Calculated properties

According to DFT-r2SCAN, sodium chromate [Cmcm] has a calculated energy gap of 3.1 eV.
According to DD-RSH-CAM with spin-orbit coupling, Ba2YGaTe5 [Cmc2_1] has a calculated energy gap of 1.2 eV. In experiments on it, the band gap is 1.08 eV (powder, diffuse reflectance).
At the r2SCAN+rVV10 level, CuGeAsTe [Pca2_1] shows a calculated energy gap of 0.0 eV.
At the DFT-HSE06 level, defect chalcopyrite zinc gallium telluride shows a calculated energy gap of 1.9 eV. As measured, ZnGa2Te4 (I-4) has a band gap of 1.35 eV (defect chalcopyrite, 298 K, structure uncertain).
According to DFT-HSE06, BaZrTe3 [Pnma] has a calculated energy gap of 0.3 eV.
According to DFT-HSE06, ZnAl2GeN4 [Pmn2_1] has a calculated energy gap of 4.4 eV.
At the DFT-HSE06 level, LuWO4 [P2/c] shows a calculated energy gap of 1.5 eV.
According to DFT-HSE06, In4Se3S [P6_3mc] has a calculated energy gap of 1.4 eV.
At the DFT-r2SCAN level, α-yttrium disilicate shows a calculated energy gap of 5.4 eV.
At the DFT-HSE06 level, Zn3In2Se6 [R3] shows a calculated energy gap of 1.9 eV.
According to DFT-HSE06, Lu2Ru2O7 [Fd-3m] has a calculated energy gap of 1.6 eV.
According to r2SCAN+rVV10, kesterite AgCuZnSnSe4 has a calculated energy gap of 0.1 eV. In experiments on AgCuZnSnSe4 (alloy, I-4), the band gap is 1.12 eV (film).
According to DFT-HSE06, Ba3In2P4 [C2/c] has a calculated energy gap of 1.8 eV.
According to DFT-r2SCAN, Sc2RuRh [Fm-3m] has a calculated energy gap of 0.0 eV.
At the DFT-HSE06 level, alpha-manganese orthosilicate shows a calculated energy gap of 3.8 eV.
According to DFT-r2SCAN, Ga5P3Te3 [Pmm2] has a calculated energy gap of 0.0 eV.
At the DFT-r2SCAN level, LaCdGa [P63/mmc] shows a calculated energy gap of 0.0 eV.
According to DFT-HSE06, MgHfN2 [Pnma] has a calculated energy gap of 0.9 eV.
At the G0W0 with spin-orbit coupling level, aluminum monoselenide [R3m] shows a calculated energy gap of 2.4 eV.
At the DFT-HSE06 level, LiNi3O4 [C2/m] shows a calculated energy gap of 1.8 eV.
According to DFT-r2SCAN, LaZnSn [P6_3/mmc] has a calculated energy gap of 0.0 eV.
According to r2SCAN+rVV10, LiHgI3 [Cmc2_1] has a calculated energy gap of 2.1 eV.
At the DFT-HSE06 level, ZrTi3Sn4O12 [I4mm] shows a calculated energy gap of 2.5 eV.
At the HSEsol level, Y3InO6 [Ia-3] shows a calculated energy gap of 4.0 eV. Experimentally, Y1.5In0.5O3 (alloy, Ia-3) has a band gap of 4.7 eV (film, UV-vis transmission).
According to DFT-HSE06, TiGeTe6 [C2/m] has a calculated energy gap of 0.6 eV.
According to DFT-r2SCAN, Zn5Te4S [R3m] has a calculated energy gap of 1.0 eV.
At the r2SCAN+rVV10 level, greenockite (cadmium sulfide) shows a calculated energy gap of 1.6 eV. Experiment gives it a band gap of 2.42 eV (bulk).
At the DFT-r2SCAN level, YPo [Fm-3m] shows a calculated energy gap of 0.0 eV.
At the DFT-r2SCAN level, Ra2DyNbO6 [Fm-3m] (remark: 4f levels left out) shows a calculated energy gap of 3.5 eV.
At the DFT-HSE06 level, MgSb2Te4 [R-3m] shows a calculated energy gap of 0.8 eV.
At the DFT-r2SCAN level, Mg3PtCu2 [P-3m1] shows a calculated energy gap of 0.0 eV.
At the DFT-HSE06 level, Li3LuI6 [C2] shows a calculated energy gap of 4.5 eV.